Formula; Space group; Case; lab value; Functional; Remark; top zone-centre optical mode [cm-1]
TiGe3O8; Cmmm; on the lattice of TiSi3O8; -; GGA-PBEsol; without LO-TO splitting; 977
cubic LaAlO3; -; (111)-plane biaxial strain: -1%; -; GGA-PBEsol; without LO-TO splitting; 699
RuWCN; P63mc, no. 186; -; -; SevenNet-l3i5 (machine-learned potential); without LO-TO splitting; 897
Li9P2N; R-3m, no. 166; (10-10)-plane biaxial strain: -3%; -; GGA-PBEsol; without LO-TO splitting; 747
SnSi5C4Ge2; P3m1, no. 156; -; -; PET-MAD-S 1.6 (machine-learned potential); without LO-TO splitting; 873
Al3PAsSb; P3m1, no. 156; -; -; PET-OMat-S (machine-learned potential); without LO-TO splitting; 408
InLaNb2O7; I-4m2, no. 119; -; -; SevenNet-l3i5 (machine-learned potential); without LO-TO splitting; 805
fluorite ZrO2; -; -; ZrO2 (monoclinic, P21/c): highest zone-centre phonon = 757 cm⁻¹ (highest Raman-active mode, Raman spectroscopy); PET-OMAD-S (machine-learned potential); without LO-TO splitting; 561
NaCuS; P4/nmm, no. 129; (001)-plane biaxial strain: +3%; -; LDA; without LO-TO splitting; 279
SnSi3; P3m1, no. 156; fixed GeSi3 cell; -; GGA-PBE; without LO-TO splitting; 519
TiPtSe4; P-3m1, no. 164; -; -; GFN1-xTB (tight binding); without LO-TO splitting; 243
InSbSe3; R3m; +0.75% biaxial strain in the (0001) plane; -; rVV10; without LO-TO splitting; 188
rutile HfO2; P42/mnm; +1% uniaxial strain along [110]; unstrained HfO2 (monoclinic, P21/c): highest zone-centre phonon = 774 cm⁻¹ (highest Raman-active mode, Raman spectroscopy); GGA-PBEsol; without LO-TO splitting; 790
wurtzite InAs; P63mc, no. 186; -; InAs (P63mc): highest zone-centre phonon = 217.2 cm⁻¹ (nanostructure, 78 K, Raman scattering); PBEsol+D3(BJ); without LO-TO splitting; 224
Ag2AuIn3Sn2; Pm, no. 6; -; -; SevenNet-l3i5 (machine-learned potential); without LO-TO splitting; 136
RbMgF3; Pm-3m, no. 221; fixed CsMgF3 cell; -; GGA-PBE; without LO-TO splitting; 292
SnGeO4; Pmn21, no. 31; -; -; GGA-PBE; without LO-TO splitting; 743
NbAs; I41md, no. 109; fixed NbP cell; NbAs (I41md): highest zone-centre phonon = 268 cm⁻¹ (at room temperature, by Raman spectroscopy, on a single crystal); GGA-PBE; without LO-TO splitting; 309
Ba2GaSbO6; P4/mmm, no. 123; -; -; r²SCAN; without LO-TO splitting; 655
MoWO5; Amm2, no. 38; -; -; PET-OMAD-S (machine-learned potential); without LO-TO splitting; 775
MoPdSi; F-43m; -; -; MACE-MPA-0 (machine-learned potential); without LO-TO splitting; 272
ε-InSe; P-6m2, no. 187; -; highest zone-centre phonon = 226 cm⁻¹ (Raman scattering); LDA; without LO-TO splitting; 231
CaCdZnS3; P3m1, no. 156; -; -; GGA-PBE; without LO-TO splitting; 328
hcp Co; P63/mmc; -1.5% biaxial strain in the (0001) plane; -; SevenNet-l3i5 (machine-learned potential); without LO-TO splitting; 237
YAlPAs; R3m; on the lattice of InAlPAs; -; LDA; without LO-TO splitting; 394
TiPtS2Se2; P2/m; on the lattice of SnPtS2Se2; -; PBE+D3(BJ); without LO-TO splitting; 286
RhCo2; C2/m, no. 12; -; -; PET-OMat-S (machine-learned potential); without LO-TO splitting; 254
SnO; -; ultrathin sheet; -; GGA-PBEsol; without LO-TO splitting; 584
Zr3Cu4Pb2; P-62m; -; -; SevenNet-0 (machine-learned potential); without LO-TO splitting; 196
WZ InP; -; -; InP (zincblende, F-43m): highest zone-centre phonon = 308.2 cm⁻¹ (4.2 K, quoted from earlier work); GGA-PBE; without LO-TO splitting; 314
VAuZn2; P4/mmm; -; -; PET-OMat-S (machine-learned potential); without LO-TO splitting; 228
TiSi2O6; C222, no. 21; 6 GPa; -; rigid-ion Morse (force field); without LO-TO splitting; 1131